We ran MACE-MPA-0 (machine-learned potential) on BiSbYb in Amm2, no. 38 and found that its formation energy per atom is -0.60 eV/atom. When InLi3 in Fm-3m, no. 225 is calculated with RPBE (remark: doubtful: it includes the strain energy of another functional's geometry), the formation energy per atom is -0.24 eV/atom. We ran LDA on ordered TaWMoAs2.5P0.5 in Cm, no. 8 and found that its formation energy per atom is -0.36 eV/atom. We ran r2SCAN+D3(BJ) on a two-dimensional (2D) nanosheet of Sb6Se2Te7 in C2/m, no. 12 (1 layer) and found that its formation energy per atom is -0.09 eV/atom. We ran PET-OMat-S (machine-learned potential) on In2Te5 in I4/m, no. 87 and found that its formation energy per atom is -0.24 eV/atom. Measurements on In2Te5 (phase not stated) find a formation enthalpy of -175.3 kJ/mol (298.15 K). When ordered As2S1.5Se1.5 in Cm, no. 8 is calculated with PBEsol+D3(BJ) (remark: doubtful: it includes the strain energy of another functional's geometry), the formation energy per atom is -0.17 eV/atom. We ran GGA-PBE on CoIrMo3W3 in R3, no. 146 and found that its formation energy per atom is 0.02 eV/atom. When a two-dimensional (2D) nanosheet of Pt2S2Se4Sn is calculated with MACE-MPA-0+D3(BJ) (machine-learned potential), the formation energy per atom is -0.30 eV/atom. When monoclinic Cu2GeS3 is calculated with PW91 (remark: doubtful: it includes the strain energy of another functional's geometry), the formation energy per atom is -0.29 eV/atom. When it is measured, the formation enthalpy is -213.7 kJ/mol (298 K, EMF with Cu4RbCl3I2 solid electrolyte). We ran GGA-PBEsol on Pb3SSeTe in P3m1, no. 156 (remark: doubtful: it includes the strain energy of another functional's geometry) and found that its formation energy per atom is -0.46 eV/atom. We ran GGA-PBE on RuSiZr in P-62m, no. 189 and found that its formation energy per atom is -0.94 eV/atom. When O4PbSi in Pmn21, no. 31 is calculated with MACE-MPA-0 (machine-learned potential), the formation energy per atom is -1.69 eV/atom. We ran PET-MAD-S 1.6 (machine-learned potential) on CdHf4Pt in C2/m, no. 12 and found that its formation energy per atom is -0.40 eV/atom. When Al12CuPt3 in Im-3m, no. 229 is calculated with LDA (remark: doubtful: it includes the strain energy of another functional's geometry), the formation energy per atom is -0.36 eV/atom. When Ge6Si5Sn in P-4m2, no. 115 is calculated with GGA-PBEsol (remark: doubtful: it includes the strain energy of another functional's geometry), the formation energy per atom is 0.06 eV/atom. When N6Sc5Y in C2/m, no. 12 is calculated with r²SCAN, the formation energy per atom is -2.15 eV/atom. We ran SCAN on Pb2MoWO8 in I-4 and found that its formation energy per atom is -2.05 eV/atom. When anatase-type O2Zr is calculated with SevenNet-0+D3(BJ) (machine-learned potential), the formation energy per atom is -3.37 eV/atom. As measured, O2Zr (phase not stated) has a formation enthalpy of -1101 kJ/mol, or -3.804 eV/atom (298 K). When Ag3PS3 in R3c, no. 161 is calculated with SCAN (remark: doubtful: it includes the strain energy of another functional's geometry), the formation energy per atom is -0.15 eV/atom. When In6P2As3Sb in Cm is calculated with PET-MAD-S 1.6 (machine-learned potential), the formation energy per atom is -0.34 eV/atom. When tetragonal HfO3Sr in I4/mcm, no. 140 is calculated with GGA-PBEsol, the formation energy per atom is -3.48 eV/atom. In experiments on HfO3Sr (Pnma), the formation enthalpy is -426.26 kcal/mol, or -3.6969 eV/atom (298 K). We ran LDA on ordered InSe0.5S0.5 in Pmn21, no. 31 and found that its formation energy per atom is -0.60 eV/atom. When Ru2GaAl in P4/mmm is calculated with GGA-PBE (remark: doubtful: it includes the strain energy of another functional's geometry), the formation energy per atom is -0.43 eV/atom. When AlGaNP in R3m, no. 160 is calculated with GGA-PBEsol, the formation energy per atom is -0.29 eV/atom. We ran MACE-MPA-0 (machine-learned potential) on Sn2GeSi3N8 in Pm and found that its formation energy per atom is -0.42 eV/atom. We ran rev-vdW-DF2 on a two-dimensional (2D) nanosheet of MoReSe4 in Cm, no. 8 (1 layer) (remark: doubtful: it includes the strain energy of another functional's geometry) and found that its formation energy per atom is -0.29 eV/atom. When ordered CdSe0.125S0.375Te0.5 in P3m1, no. 156 is calculated with GGA-PBEsol, the formation energy per atom is -0.45 eV/atom. We ran rev-vdW-DF2 on ordered Hg0.4Zn0.6S in R3m, no. 160 (remark: doubtful: it includes the strain energy of another functional's geometry) and found that its formation energy per atom is -0.60 eV/atom. We ran GGA-PBEsol on CuPt-ordered In0.5Ga0.5As in R3m, no. 160 and found that its formation energy per atom is -0.23 eV/atom. When Cs2PbGeBr6 in I4/m is calculated with GGA-PBE, the formation energy per atom is -1.30 eV/atom. When MgCd2Te3 in P3m1 is calculated with r2SCAN+D4 (remark: doubtful: it includes the strain energy of another functional's geometry), the formation energy per atom is -0.70 eV/atom. When ordered Pb3Cd0.5Hg0.5SeTe3 in Imm2, no. 44 is calculated with PET-OMat-S (machine-learned potential), the formation energy per atom is -0.38 eV/atom.